First-principles data

compound  space group  functional  result  experimental value
BiNbO4  C2/c  r²SCAN shifted to the HSE06 gap + SOC  long-wavelength refractive index 2.46; electronic dielectric constant 6.06; refractive index at 589 nm 2.59; birefringence in the long-wavelength limit 0.163; Δn at 589 nm 0.217; Abbe number Vd 15  -
SrCaLaSbO6  P-1  r²SCAN shifted to the HSE06 gap  long-wavelength refractive index 1.89; electronic dielectric constant 3.56; refractive index at 589 nm 1.91; birefringence in the long-wavelength limit 0.026; Δn at 589 nm 0.028; Abbe number Vd 45  -
B₄CsH₁₆Lu  I4₁/a  r²SCAN shifted to the HSE06 gap  long-wavelength refractive index 1.57; electronic dielectric constant 2.46; refractive index at 589 nm 1.59; birefringence in the long-wavelength limit 0.005; Δn at 589 nm 0.006; Abbe number Vd 47  -
WS2  P-6m2  r²SCAN shifted to the HSE06 gap + SOC  long-wavelength refractive index 3.13; electronic dielectric constant 9.81; refractive index at 589 nm 3.75; birefringence in the long-wavelength limit 0.745; Δn at 589 nm 1.422; photon energy hν at the 1 per micron onset of direct absorption 2.03 eV  WS2 (3R, R3m): electronic permittivity = 19 (in the basal plane, 298 K, derived from reflectance at 0.83 um); WS2 (P63/mmc): refractive index = 3.75 (at 1550 nm, in the basal plane, spectroscopic ellipsometry), size of the birefringence = 1.31 (roughly, optically negative, for light of 1,550 nm, by spectroscopic ellipsometry, on exfoliated multilayer flakes)
LiWP2O7  P21  r²SCAN+U shifted to the HSE06 gap  long-wavelength refractive index 1.69; electronic dielectric constant 2.86; refractive index at 589 nm 1.71; birefringence in the long-wavelength limit 0.021; Δn at 589 nm 0.023; Abbe number Vd 52  -
Co2In2O7  I41/amd  r²SCAN+U shifted to the HSE06 gap  long-wavelength refractive index 2.79; electronic dielectric constant 7.76; refractive index at 589 nm 3.25; birefringence in the long-wavelength limit 0.064; Δn at 589 nm 0.201; photon energy hν at the 1 per micron onset of direct absorption 2.16 eV  -
CuNbS₃  Pnma  r²SCAN shifted to the HSE06 gap  long-wavelength refractive index 3.43; electronic dielectric constant 11.8; refractive index at 589 nm 3.49; birefringence in the long-wavelength limit 0.624; Δn at 589 nm 0.726; photon energy hν at the 1 per micron onset of direct absorption 1.04 eV  -
ordered InBr₀.₆Cl₀.₄  C2/m  r²SCAN+rVV10 shifted to the HSE06 gap  long-wavelength refractive index 2.65; electronic dielectric constant 7.01; refractive index at 589 nm 2.88; birefringence in the long-wavelength limit 0.004; Δn at 589 nm 0.008; photon energy hν at the 1 per micron onset of direct absorption 1.50 eV  -
Br₃O₁₀Pr₅Te₂  C2/m  r²SCAN shifted to the HSE06 gap  long-wavelength refractive index 2.00; electronic dielectric constant 4.00; refractive index at 589 nm 2.05; birefringence in the long-wavelength limit 0.088; Δn at 589 nm 0.097; Abbe number Vd 29  -
CsH₈N₃  C222₁  r²SCAN+rVV10 shifted to the HSE06 gap  long-wavelength refractive index 1.59; electronic dielectric constant 2.52; refractive index at 589 nm 1.61; birefringence in the long-wavelength limit 0.067; Δn at 589 nm 0.087; Abbe number Vd 32  -
YNpO4(OH)2  P-1  r²SCAN shifted to the HSE06 gap  long-wavelength refractive index 1.97; electronic dielectric constant 3.87; refractive index at 589 nm 2.03; birefringence in the long-wavelength limit 0.281; Δn at 589 nm 0.306; Abbe number Vd 22  -
Fe₂I₈Zr  C2/m  r²SCAN+U+rVV10 shifted to the HSE06 gap  long-wavelength refractive index 2.23; electronic dielectric constant 4.98; refractive index at 589 nm 2.46; birefringence in the long-wavelength limit 0.158; Δn at 589 nm 0.285; photon energy hν at the 1 per micron onset of direct absorption 2.46 eV  -
goethite (iron oxyhydroxide)  Pnma  r²SCAN+U shifted to the HSE06 gap  long-wavelength refractive index 2.08; electronic dielectric constant 4.31; refractive index at 589 nm 2.16; birefringence in the long-wavelength limit 0.035; Δn at 589 nm 0.041; Abbe number Vd 16  refractive index = 2.4 (goethite, at 589 nm), size of the birefringence = 0.14 (goethite, at 589 nm, gamma minus alpha)
Cl₄H₂ScY  P6̄m2  r²SCAN+rVV10 shifted to the HSE06 gap  long-wavelength refractive index 2.03; electronic dielectric constant 4.11; refractive index at 589 nm 2.09; birefringence in the long-wavelength limit 0.150; Δn at 589 nm 0.181; Abbe number Vd 23  -
BaLaO2I  P21/m  r²SCAN+rVV10 shifted to the HSE06 gap  long-wavelength refractive index 1.93; electronic dielectric constant 3.74; refractive index at 589 nm 1.98; birefringence in the long-wavelength limit 0.060; Δn at 589 nm 0.065; Abbe number Vd 30  -
Rb₃SbSe₄  Pnma  r²SCAN+rVV10 shifted to the HSE06 gap  long-wavelength refractive index 2.14; electronic dielectric constant 4.58; refractive index at 589 nm 2.33; birefringence in the long-wavelength limit 0.091; Δn at 589 nm 0.180; photon energy hν at the 1 per micron onset of direct absorption 2.63 eV  -
BaSrZnSe3  Pnma  r²SCAN+rVV10 shifted to the HSE06 gap  long-wavelength refractive index 2.36; electronic dielectric constant 5.57; refractive index at 589 nm 2.51; birefringence in the long-wavelength limit 0.037; Δn at 589 nm 0.044; photon energy hν at the 1 per micron onset of direct absorption 2.76 eV  -
AsCdCl₆Rb  P312  r²SCAN+rVV10 shifted to the HSE06 gap  long-wavelength refractive index 1.88; electronic dielectric constant 3.53; refractive index at 589 nm 1.94; birefringence in the long-wavelength limit 0.019; Δn at 589 nm 0.024; Abbe number Vd 19  -
Cr₃MgO₁₂Y₄  P1̄  r²SCAN+U shifted to the HSE06 gap  long-wavelength refractive index 2.13; electronic dielectric constant 4.55; refractive index at 589 nm 2.18; birefringence in the long-wavelength limit 0.132; Δn at 589 nm 0.212; photon energy hν at the 1 per micron onset of direct absorption 1.80 eV  -
Br₅RbU  C2/c  r²SCAN+U shifted to the HSE06 gap  long-wavelength refractive index 1.75; electronic dielectric constant 3.08; refractive index at 589 nm 1.80; birefringence in the long-wavelength limit 0.070; Δn at 589 nm 0.082; Abbe number Vd 23  -
SrLaCuTe3  Pnma  r²SCAN+rVV10 shifted to the HSE06 gap  long-wavelength refractive index 2.82; electronic dielectric constant 7.94; refractive index at 589 nm 3.28; birefringence in the long-wavelength limit 0.057; Δn at 589 nm 0.058; photon energy hν at the 1 per micron onset of direct absorption 1.88 eV  -
lutetium scandate  P6₃cm  r²SCAN shifted to the HSE06 gap  long-wavelength refractive index 1.95; electronic dielectric constant 3.79; refractive index at 589 nm 1.98; birefringence in the long-wavelength limit 0.037; Δn at 589 nm 0.042; Abbe number Vd 45  -
TcBr3Cl  Cc  r²SCAN+rVV10 shifted to the HSE06 gap  long-wavelength refractive index 2.33; electronic dielectric constant 5.44; refractive index at 589 nm 2.60; birefringence in the long-wavelength limit 0.093; Δn at 589 nm 0.115; photon energy hν at the 1 per micron onset of direct absorption 2.45 eV  -
ClF₂NaPb  Cmcm  r²SCAN shifted to the HSE06 gap + SOC  long-wavelength refractive index 1.81; electronic dielectric constant 3.28; refractive index at 589 nm 1.86; birefringence in the long-wavelength limit 0.054; Δn at 589 nm 0.063; Abbe number Vd 26  -